First-principles data

Compound  Symmetry  Case  lab value  Theory  Remark  Result
CdPbO2  -  freestanding sheet  -  MS2  -  computed smallest valence-to-conduction band gap at the same k-point 2.970 eV
Zn4Se2TeS  Pmm2, No. 25  -  -  r²SCAN  -  D_calc 5.174 g/cm^3; nearest-neighbor distance averaged over all atoms 2.422 Å
La2NiZn10  I4/mmm, No. 139  -  -  PBE  -  total magnetic moment per atom 0.00 μB/atom
LiAuO2  C2/c, No. 15  -  -  LAK  -  CBM effective mass 0.96 mₑ
CoNiGeSi  P21  -1.5% biaxial strain in the (100) plane  -  PBE  -  volume 11.8 Å3/atom
LaVO2S  P4/mmm, No. 123  -  -  SevenNet-l3i5 (machine-learned potential)  -  volume 15.0 Å3/atom
germanium(II) selenide  -  freestanding sheet  -  optB88-vdW  doubtful: it relaxed to a cell whose proportions differ from the given one's by over 8%; without LO-TO splitting  maximum zone-center phonon frequency (no LO-TO splitting) 221 cm⁻¹
HfV  R-3m  -  -  PBEsol  -  volume 17.5 Å3/atom
ordered SnS1.25Se0.75  Cm, No. 8  (001) biaxial strain, ε = -0.8%  -  PBEsol  -  E_strain 1.023 meV/atom; average in-plane stress (σxx + σyy)/2 (tensile > 0) -0.794 GPa
ordered CuCl0.25I0.75  Cm, No. 8  -  -  GFN1-xTB (tight binding)  -  CBM effective mass 0.23 mₑ
Sn2Ge2Se3Te  Pmmm, No. 47  -  -  PET-OMat-S (machine-learned potential)  without LO-TO splitting  maximum zone-center phonon frequency (no LO-TO splitting) 139 cm⁻¹
Mo2HfCN2  I4/mmm  -  -  PBE  -  density of states N(E) averaged over approximately EF ± 0.2 eV 0.576 states/eV per atom
beta-lithium aluminium oxide  -  -  LiAlO2 (P41212): volume = 10.52 Å³/atom (diffraction)  r²SCAN  -  volume 10.0 Å3/atom
Te  Pm-3m  started as R-3m  -  LDA  -  density of states N(E) averaged over approximately EF ± 0.4 eV 0.571 states/eV per atom; energy difference ΔE with respect to the Pm-3m phase 0.00 meV/atom
anatase TiO2  I41/amd  -3% biaxial strain in the (110) plane  -  Buckingham (force field)  -  E_strain 13.52 meV/atom; average in-plane stress (σxx + σyy)/2 (tensile > 0) -6.533 GPa
ordered W0.25Mo0.75N  P-3m1, No. 164  -  -  PBEsol  -  elastic stiffness c33 814.1 GPa; elastic stiffness c44 233.5 GPa; Poisson's ratio from the Hill-averaged bulk and shear moduli 0.253; longitudinal sound speed in the polycrystalline material 7.929 km s⁻¹; shear sound speed (polycrystalline) 4.557 km s⁻¹; Debye temperature derived from elastic moduli 702.5 K
Fe2AlO4 spinel  -  (111) biaxial strain, ε = -1.5%  unstrained Fe2AlO4 (Fd-3m): a = 8.31 Å (powder XRD)  PBEsol  -  lattice constant a 8.218 Å; D_calc 4.853 g/cm^3; nearest-neighbor distance averaged over all atoms 1.858 Å; distance from oxygen to the closest atom in its first coordination shell 1.779 Å; distance from O to its farthest first-shell neighbor 1.786 Å; (111) out-of-plane strain 1.512 %
HfTa2  Fd-3m, No. 227  -  -  r²SCAN  -  lowest zone-centre optic mode frequency (negative when imaginary) -53.89 cm⁻¹
Ge5Si  Imm2, No. 44  (001) biaxial strain, ε = -0.75%  -  LDA  -  volume 21.2 Å3/atom
ordered HgS0.4Se0.6  I-4m2, No. 119  -  -  Stillinger-Weber (force field)  -  isotropic shear modulus μ (Hill approximation) 20.73 GPa; isotropic Young's modulus in the Voigt–Reuss–Hill (VRH) scheme 55.53 GPa; elastic stiffness c11 88.06 GPa; elastic stiffness c12 37.84 GPa; elastic stiffness c13 47.28 GPa; elastic stiffness c33 78.17 GPa
In6Se7  P21/m, No. 11  1.5 GPa  In6Se7 (P21) at ambient pressure: volume = 25.55 Å³/atom (diffraction)  PBEsol  -  volume 24.5 Å3/atom
hexagonal tungsten monocarbide  -  (0001) biaxial strain, ε = -4.5%  unstrained WC (P-6m2): band gap = 0 eV (a metal, no gap)  PBEsol  -  computed band-gap energy 0.00 eV
zinc silicon nitride  P3m1, No. 156  -  -  PBE  -  E_form -0.45 eV per atom
RuAl2  P-3m1, No. 164  lattice parameters set to CoAl2 values  -  rVV10  doubtful: differences from other cells or methods may come from unequal k-meshes, smearings or other settings  lowest zone-centre optic mode frequency (negative when imaginary) 181.3 cm⁻¹
Cd2ZnS3  C2, No. 5  (001) biaxial strain, ε = +2%  -  PBEsol  -  volume 23.0 Å3/atom
Ga2Al2AsP3  Fmm2, No. 42  uniaxially strained by +2% along [010], zero transverse strain  -  PBEsol+D3(BJ)  -  directionally averaged hole effective mass (harmonic mean) 0.232 mₑ
ordered Cd0.75Zn0.25  Pm-3m, No. 221  -  -  PBEsol  doubtful  mean carrier speed at the Fermi energy 12.91 10⁵ m/s
cubic aluminum monophosphide  -  -3% biaxial (110) strain at constant perpendicular cell length  unstrained AlP (F-43m): zone-centre TO phonon = 54.6 meV (300 K)  PBEsol  without LO-TO splitting  maximum zone-center phonon frequency (no LO-TO splitting) 469 cm⁻¹
anti-Ruddlesden-Popper Ca4Sb2O  I4/mmm, No. 139  -  volume = 25.53 Å³/atom (diffraction)  CHGNet 0.3.0 (machine-learned potential)  -  volume 25.6 Å3/atom
SrFe2ZrO6  P4/mmm  at 12 GPa  -  HSE06  -  total magnetic moment per atom 0.20 μB/atom
InGaPAs  R3m, No. 160  -  -  PET-OMAD-S (machine-learned potential)  -  volume 24.1 Å3/atom
AuCuAl4  Cccm, No. 66  -2.4% axial strain in the [100] direction  -  MACE-MPA-0 (machine-learned potential)  -  volume 16.1 Å3/atom